Simulation summary

B2 CoFe (Pm-3m), at 3 GPa by r²SCAN+rVV10 => total magnetic moment per atom 2.39 μB per atom; vs observed: CoFe (ordered CsCl type, Pm-3m) at ambient pressure: saturation moment per atom = 2.5 μB (298 K, atomically ordered, approximate value)
tetragonal CoZnVO4 (P4_122, #91) by r2SCAN meta-GGA => total magnetic moment per atom 0.00 μB per atom
Ba2Co6P5 (I4/mmm) by GGA-PBE => total magnetic moment per atom 0.02 μB per atom
rhombohedral CoPd (R-3m, #166), at 3 GPa by GGA-PBEsol => total magnetic moment per atom 1.08 μB per atom; vs observed: CoPd (Fm-3m) at ambient pressure: saturation moment per atom = 1.16 μB (extrapolated to 0 K and infinite field, magnetic induction)
hexagonal manganese bismuth (P6_3/mmc, #194), at 3 GPa by DFT-LDA => total magnetic moment per atom 1.39 μB per atom; vs observed: MnBi (NiAs type, low-temperature phase, P63/mmc) at ambient pressure: saturation moment per atom = 1.92 μB
cubic Cs2MoZnF6 (Fm-3m, #225) by GGA-PBE => total magnetic moment per atom 0.20 μB per atom
rhombohedral CaZnFe4O8 (R3m, #160), -3% uniaxial strain along [1-100] by GGA-PBE (remark: doubtful: the cells may differ in a second way, such as a distortion that only some of them made, so their differences needn't come from the stated change) => total magnetic moment per atom 0.57 μB per atom
hexagonal Ta3FeS6 (P6_322, #182), -1% uniaxial strain along [0001] by r2SCAN meta-GGA => total magnetic moment per atom 0.09 μB per atom
orthorhombic Y12Co5Bi (Immm, #71) by GGA-PBE => total magnetic moment per atom 0.01 μB per atom
Mn2AlO4 (Imma), +1% biaxial strain in the (001) plane by GGA-PBE => total magnetic moment per atom 0.00 μB per atom
tetragonal calcium ruthenium trioxide (I4/mcm, #140) by GGA-PBEsol => total magnetic moment per atom 0.33 μB per atom
cubic Co2PtGe (Fm-3m, #225) by GGA-PBEsol => total magnetic moment per atom 0.63 μB per atom
monoclinic K2V2OF10 (P2/c, #13) by r2SCAN meta-GGA => total magnetic moment per atom 0.00 μB per atom
tetragonal Bi2FeAlO6 (P4/mmm, #123) by GGA-PBE => total magnetic moment per atom 0.13 μB per atom
hexagonal ScVSe2Te2 (P-6m2, #187), -1% biaxial strain in the (0001) plane by PBE+D3(BJ) => total magnetic moment per atom 0.14 μB per atom
orthorhombic PdNi2 (Immm, #71) by GGA-PBE => total magnetic moment per atom 0.55 μB per atom
rhombohedral PbMnI4 (R-3m, #166) by LDA+U => total magnetic moment per atom 0.83 μB per atom
Na4Tl2Fe3O6 (C2/c) by r2SCAN meta-GGA => total magnetic moment per atom 0.00 μB per atom
tetragonal RuNiCo2 (P4/mmm, #123) by LAK => total magnetic moment per atom 1.64 μB per atom
K6NiBi5 (Pmmn) by GGA-PBE => total magnetic moment per atom 0.00 μB per atom
MgCo3O4 (Pmm2), at 10 GPa by GGA-PBE => total magnetic moment per atom 0.83 μB per atom
tetragonal Ru2Co3Ni3 (P-4m2, #115), on the lattice of Fe2Co3Ni3 by GGA-PBE => total magnetic moment per atom 0.68 μB per atom
orthorhombic FePdB2 (Amm2, #38) by GGA-PBE => total magnetic moment per atom 0.37 μB per atom
tetragonal TlCdVF6 (P4_2nm, #102) by PBE+U => total magnetic moment per atom 0.22 μB per atom
orthorhombic TiTaO4 (Pmn2_1, #31), -2% biaxial strain in the (100) plane by LAK => total magnetic moment per atom 0.09 μB per atom
MnFeB2 (Pmc21) by GGA-PBEsol => total magnetic moment per atom 0.77 μB per atom; vs observed: MnFeB2 (alloy, Pnma): saturation moment per atom = 0.6816 μB (magnetometry)
Hf2VSiO8 (P-4m2), at 1.5 GPa by GGA-PBEsol => total magnetic moment per atom 0.08 μB per atom
orthorhombic SrSb2V2O9 (Aea2, #41) by r2SCAN meta-GGA => total magnetic moment per atom 0.00 μB per atom
LaTiO3 (P3m1) by HSEsol => total magnetic moment per atom 0.20 μB per atom; vs observed: LaTiO3 (phase not stated): saturation moment per atom = 0.0014 μB (polycrystal, 4.2 K, weak ferromagnet, approximate value)
D019 trinickel aluminide by GGA-PBEsol => total magnetic moment per atom 0.12 μB per atom; vs observed: Ni3Al (Pm-3m): saturation moment per atom = 0.0563 μB (magnetization measurement)
Rb5Fe2CrO6 (I-42d) by PBE+U => total magnetic moment per atom 0.36 μB per atom
monoclinic MnBi2Se4 (C2/m, #12), -1.5% biaxial strain in the (001) plane by HSE06 hybrid DFT => total magnetic moment per atom 0.71 μB per atom